{"formula": "lithium copper indium selenide (LiCuIn2Se4)", "sg": "I-4", "xc": "r²SCAN", "mean atomic volume [A^3/atom]": 25.3}
{"formula": "Rb16Li7AgAl8H48", "sg": "C2/m", "xc": "r2SCANh", "mean atomic volume [A^3/atom]": 14.7}
{"formula": "In4C3", "sg": "R-3m", "case": "no spin", "xc": "r²SCAN", "mean atomic volume [A^3/atom]": 17.0}
{"formula": "LiIrZn2 intermetallic", "sg": "Fm-3m", "xc": "r²SCAN", "mean atomic volume [A^3/atom]": 13.3}
{"formula": "Mg5Hf3 intermetallic", "sg": "P4/mmm", "xc": "r²SCAN", "mean atomic volume [A^3/atom]": 22.2}
{"formula": "SmGeO", "sg": "R-3m", "xc": "r²SCAN", "mean atomic volume [A^3/atom]": 18.7}
{"formula": "BaCu2Se3", "sg": "P21/m", "xc": "r2SCAN+rVV10", "mean atomic volume [A^3/atom]": 23.1}
{"formula": "potassium samarium bromide (K3SmBr6)", "sg": "R3", "xc": "r2SCAN+rVV10", "mean atomic volume [A^3/atom]": 37.6}
{"formula": "Ca16Mg7MoBi16 intermetallic", "sg": "P1", "xc": "r2SCAN+rVV10", "mean atomic volume [A^3/atom]": 30.7}
{"formula": "double perovskite HoBa2SbO6", "xc": "r²SCAN", "mean atomic volume [A^3/atom]": 14.9}
{"formula": "ordered Mg0.25Zn0.75O", "sg": "Pm-3m", "xc": "r²SCAN", "mean atomic volume [A^3/atom]": 9.6}
{"formula": "Ca2Cu12Zn5 intermetallic", "sg": "R-3m", "xc": "r²SCAN", "mean atomic volume [A^3/atom]": 14.1}
{"formula": "Pd4Ge", "sg": "P-1", "xc": "r²SCAN", "mean atomic volume [A^3/atom]": 15.0}
{"formula": "thallium pentasulfide (Tl2S5)", "sg": "P212121", "experiment": "volume 25.97 Å³/atom (diffraction)", "xc": "r2SCAN+rVV10", "mean atomic volume [A^3/atom]": 25.7}
{"formula": "H12O4PtHfF12", "sg": "P-1", "xc": "r2SCAN+rVV10", "mean atomic volume [A^3/atom]": 9.7}
{"formula": "Bi2SeS2", "sg": "Pnma", "xc": "rev-vdW-DF2", "mean atomic volume [A^3/atom]": 27.7}